Calculated properties

formula & symmetry & case & functional & remark & result & lab value \\
\hline
olivine-type Ca2SiSe4 & - & - & r2SCAN+rVV10 & - & volumetric mass density 3.61 g/cc; decomposition energy (negative if stable) 8 meV per atom; E_coh 4.41 eV atom⁻¹ & - \\
Y3InO6 & Ia-3 & temperature: 300, grain: 20 & r2SCAN & - & four-phonon scattering rate of heat-carrying phonons normalized to their total rate at 300 K (Boltzmann equation, r2SCAN functional) 2.5 % & - \\
ZnGa2GeN4 & I-42m & (102) surface & r2SCAN & - & ionization potential (IP) 5.56 eV & - \\
LiTaTeO6 & R3, No. 146 & - & r2SCAN & - & G 109 GPa; Young's modulus (Y) 253 GPa & - \\
AgMn2(PO4)2 & P-1, No. 2 & - & r2SCAN+U & - & magnetization M 0.69 Bohr magnetons per atom & - \\
Ba3Ag2 & R-3 & - & r2SCAN+rVV10 & - & current spin polarization P (majority minus minority) 5 %; rms electron velocity at the Fermi level 2.14 10⁵ m/s; minimum directional plasma frequency 1.73 eV; ρλ product 38.0 10⁻¹⁶ Ω m²; best-axis resistivity scaling figure of merit ρ_0 × λ 36.4 10⁻¹⁶ Ω m²; resistivity scaling figure of merit ρ_0 × λ (worst axis) 38.8 10⁻¹⁶ Ω m² & - \\
AgCdInSe3 & Cm, No. 8 & - & TASK & - & calculated direct–fundamental bandgap difference (TASK) 0.00 eV & - \\
ZrNb2C2 & R-3m, No. 166 & - & Meep, on r2SCAN & - & wire-grid PER at 365 nm 29.4 dB; 365 nm transmittance as a wire-grid polarizer 65 % & - \\
CdP4 & P21/c & - & DD-r2SCANH with spin-orbit coupling & - & calculated bandgap energy 1.00 eV & band gap = 1.15 eV (monoclinic, polycrystal, thermal gap from electrical measurements, resistivity and Hall constant) \\
Zr4Cu3(107) & I4/mmm, No. 139 & - & r2SCAN & - & surface formation energy 1.74 J/m² & - \\
YCrB4 & Pbam, No. 55 & nonmagnetic calculation & r2SCAN & - & volumetric mass density 5.25 g/cc; E_coh 6.06 eV atom⁻¹ & YCrB4 (YCrB4 type, Pbam): density = 5.14 g/cm³ \\
SrMn2P2 & P-3m1 & - & r2SCAN & - & volumetric mass density 4.07 g/cc; E_coh 3.98 eV atom⁻¹ & - \\
Y3Co4 & C2/m, No. 12 & - & r2SCAN & - & ΔH_f 0.01 eV atom⁻¹ & - \\
DyTaO4 & P-1 & - & r2SCAN & 4f moments left out & magnetization M 0.00 Bohr magnetons per atom & - \\
TlAc3O6 & Cmc21, No. 36 & - & r2SCAN & - & magnetization M 0.00 Bohr magnetons per atom & - \\
Ba2Cd(BO3)2 & C2/m & - & rev-vdW-DF2 & - & cell volume per atom 13.6 Å^3/atom & - \\
Hf7N8 & P-1 & (11-1) surface & r2SCAN & - & vacuum work function 2.52 eV & - \\
high-temperature clinoenstatite (MgSiO3) & C2/c & - & r2SCAN, harmonic & - & min. optical phonon freq. at Γ (DFT-r2SCAN, neg. if imag.) 118 1/cm; r2SCAN frequency of the highest-lying Γ phonon before the LO-TO correction 1077 1/cm; min. cell-doubling phonon freq. (r2SCAN, imaginary as negative) 87 1/cm; largest-magnitude imaginary frequency in the r2SCAN phonon spectrum (shown as negative, 0 if none) 0 1/cm; highest lattice vibrational frequency from the r2SCAN meta-GGA 1159 1/cm; r2SCAN phonon frequency averaged over all modes 497 1/cm & MgSiO3 (R-3): highest zone-centre phonon = 802 cm⁻¹ (powder, 293 K, Raman spectroscopy) \\
Ni7Sn8 & P2/m, No. 10 & - & r2SCAN & - & K_0 121 GPa & - \\
YZn11Al & C2/m, No. 12 & - & r2SCAN & - & magnetization M 0.00 Bohr magnetons per atom & - \\
YGe2 & Cmcm, No. 63 & - & r2SCAN, with independent particles & - & Im(ñ) of the film at 193 nm 2.35; film n at 193 nm 1.30; thickness giving an optical density (OD) of 3 at a wavelength of 193 nm 47 nm & - \\
Tm5Rh4Ge10 & P4/mbm & (111) surface & r2SCAN & - & surface formation energy 1.40 J/m² & - \\
Al4SiO8 & C2/m, No. 12 & - & Boltzmann equation in the hybrid HSE06 & - & proportion of lattice thermal conductivity due to interband phonon tunnelling at 300 K (Boltzmann transport, HSE06) 1.94 %; κ_ph anisotropy ratio (max/min, 300 K, HSE06-BTE) 2.48; lattice contribution to the thermal conductivity at 300 K, minimized over direction (Boltzmann equation, HSE06 hybrid functional) 17.25 W/mK; phonon ⟨Γ/ω⟩ at 300 K (HSE06, BTE) 1.00 %; Tr(κ_ph)/3 at 300 K at the HSE06 level 28.3 W/mK & - \\
Ca4InGe4 & C2/c, No. 15 & - & r2SCAN & - & magnetization M 0.00 Bohr magnetons per atom & - \\
Mg7SiN6 & Ibam, No. 72 & - & HSE06 & - & magnetization M 0.00 Bohr magnetons per atom & - \\
molybdenum sesquioxide (Mo2O3) & R-3c, No. 167 & temperature: 300 & Boltzmann equation in the hybrid HSE06 & - & phonon ⟨Γ/ω⟩ at 300 K (HSE06, BTE) 0.39 %; proportion of lattice thermal conductivity due to interband phonon tunnelling at 300 K (Boltzmann transport, HSE06) 0.48 % & - \\
Ba3Si6O9N4 & P3, No. 143 & - & r2SCAN & - & magnetization M 0.00 Bohr magnetons per atom & - \\
hcp Mg & P63/mmc & (10-11) surface & r2SCAN & - & surface formation energy 0.71 J/m² & Mg (P63/mmc): mean surface energy = 0.79 J/m² \\
Y5BiP4 & I4/m, No. 87 & temperature: 300 & Boltzmann equation in r2SCAN+rVV10 & without scattering by electrons; metallic, and in good metals electrons carry most of the heat; the lattice part leaves out scattering by electrons, so may be too high & average lattice thermal conductivity at 300 K (r2SCAN+rVV10) 7.81 W/mK; worst-direction phonon thermal conductivity k_ph at 300 K (Boltzmann transport, r2SCAN) 6.30 W/mK; r2SCAN Boltzmann-transport lattice thermal conductivity anisotropy (highest/lowest direction) at 300 K 1.72 & - \\
Ti2VO5 & Cmcm, No. 63 & - & r2SCAN+U & - & volumetric mass density 4.06 g/cc; decomposition energy (negative if stable) 32 meV per atom; electronic DOS g(E_F) 0.21 per eV per atom & - \\
SmIrSb & Pnma, No. 62 & - & r2SCAN & - & volumetric mass density 11.70 g/cc; decomposition energy (negative if stable) -7 meV per atom; electronic DOS g(E_F) 0.46 per eV per atom & - \\
KNOF2 & Pnma, No. 62 & - & r2SCAN+rVV10 & - & cell volume per atom 15.0 Å^3/atom & - \\